At the r²SCAN level, BaFe₂ZrO₆ (space group P4/mmm, tetragonal) shows a density of 6.365 g/cm3, an average nearest-neighbor distance of 2.051 Å, a unit cell dimension a of 3.868 Å, a unit cell dimension c of 7.608 Å and an average distance from the Fe site to its 6 nearest neighbors of 1.938 Å.
According to rev-vdW-DF2, AlB5As6 (space group Amm2) has a mean atomic volume of 19.4 Å^3/atom.
According to TPSS, MoTeO₄ (space group Cmmm, orthorhombic) has a magnetic moment of 0.33 μB/atom.
In the lab, CsNiF3 (P63/mmc) shows an ordered moment of 2.26 μB (for Ni, neutron diffraction). At the r²SCAN level, 2H-CsNiF₃ shows a highest spin magnetic moment among all atomic sites of 1.740 Bohr magnetons.